Computed values

HSE06+D3 predicts that CO2 phase III (2 GPa) (remark: doubtful: two programs disagree under rVV10) has a m_h* (harmonic average over directions) of 2.411 m_0.

PBEsol+D3(BJ) predicts that CaBeAsH [P3m1] has a m_h* (harmonic average over directions) of 0.327 m_0.

LAK gives BaMoSe4 [I4_1/a] a m_h* (harmonic average over directions) of 1.052 m_0.

DFT (PBEsol) predicts that K2HgSe2 [C2/m] has a m_h* (harmonic average over directions) of 0.987 m_0, a G_VRH of 3.92 GPa, a Hill Young's modulus E_H of 10.48 GPa, a ν (Hill average) of 0.337 and a polycrystalline longitudinal sound velocity of 2.012 km s⁻¹.

r2SCAN meta-GGA gives KBe2BO3Cl2 [R32] a m_h* (harmonic average over directions) of 2.074 m_0.

r2SCAN meta-GGA predicts that TlScF6 [R-3] (remark: doubtful) has a m_h* (harmonic average over directions) of 5.649 m_0.

DFT (PBEsol) gives Cd3Zn2Se3Te2 [Cm] a m_h* (harmonic average over directions) of 0.160 m_0.

r2SCAN meta-GGA gives CsMnBr3 [P6_3/mmc] (biaxial ε_∥ = +2%, (0001) plane) (remark: not the ground state; doubtful) a m_h* (harmonic average over directions) of 1.334 m_0.

TM predicts that WSe2 [P-6m2] (biaxial ε_∥ = +3%, (0001) plane) has a m_h* (harmonic average over directions) of 0.813 m_0. Experimentally, WSe2 (monolayer, P63/mmc) has a hole mass of 0.45 m_e (monolayer, temperature dependence of Shubnikov-de Haas oscillation amplitude).

vdW-DF-cx gives K2CdCl2Br2 [I4/mmm] (remark: doubtful) a m_h* (harmonic average over directions) of 1.937 m_0.

DFT (PBEsol) gives CdHgZn6Te8 [Cm] (+3% uniaxial strain along [010]) a m_h* (harmonic average over directions) of 0.186 m_0, an E_strain of 4.139 meV per atom and a uniaxial stress (tension positive) of 1.527 GPa.

mTASK predicts that Ca2HgC3N6 [C2/m] has a m_h* (harmonic average over directions) of 0.912 m_0.

GAM predicts that HfSiO4 [I41/amd] has a m_h* (harmonic average over directions) of 2.500 m_0.

DFT (PBEsol) predicts that Li4OBr2 [I4/mmm] (+2% biaxial strain in the (110) plane) has a m_h* (harmonic average over directions) of 2.310 m_0, an E_strain of 2.551 meV per atom and an average in-plane stress (tensile positive) of 1.361 GPa.

r2SCAN meta-GGA gives ScBr2I [C2/m] (biaxial ε_∥ = -1.2%, (001) plane) (remark: doubtful) a m_h* (harmonic average over directions) of 0.822 m_0.

TASK predicts that InS [P6_3/mmc] (4 GPa) has a m_h* (harmonic average over directions) of 0.383 m_0.

r2SCAN meta-GGA predicts that KTl2TaSe4 [I-42m] (fixed RbTl2TaSe4 cell) has a m_h* (harmonic average over directions) of 0.625 m_0, a G_VRH of 4.84 GPa, a Hill Young's modulus E_H of 13.24 GPa, an elastic stiffness coefficient c11 of 46.83 GPa and an elastic stiffness coefficient c12 of 6.45 GPa.

rVV10 gives C6H5ClN2 [P-1] (remark: doubtful) a m_h* (harmonic average over directions) of 3.775 m_0.

r2SCAN+rVV10 predicts that ZrSnPtS6 [P-31c] has a m_h* (harmonic average over directions) of 1.442 m_0.

HSE06 hybrid DFT predicts that CsHgTlCl6 [P312] (under uniaxial strain of +2% in the [11-20] direction) (remark: doubtful) has a m_h* (harmonic average over directions) of 8.710 m_0.

SCAN+rVV10 gives B1 AlN (under uniaxial strain of -1% in the [110] direction) a m_h* (harmonic average over directions) of 0.581 m_0, an E_strain of 1.676 meV per atom and a uniaxial stress (tension positive) of -6.210 GPa.

r2SCAN+D3(BJ) predicts that Mo2S2SeTe [P3m1] (-2% biaxial strain in the (0001) plane) has a m_h* (harmonic average over directions) of 1.231 m_0, an E_strain of 12.76 meV per atom and an average in-plane stress (tensile positive) of -5.090 GPa.

HISS gives C3H3N7S3 [P-1] (at 1.5 GPa) (remark: doubtful) a m_h* (harmonic average over directions) of 4.748 m_0.

DFT-LDA predicts that ZnNbVO6 [Cm] has a m_h* (harmonic average over directions) of 1.708 m_0.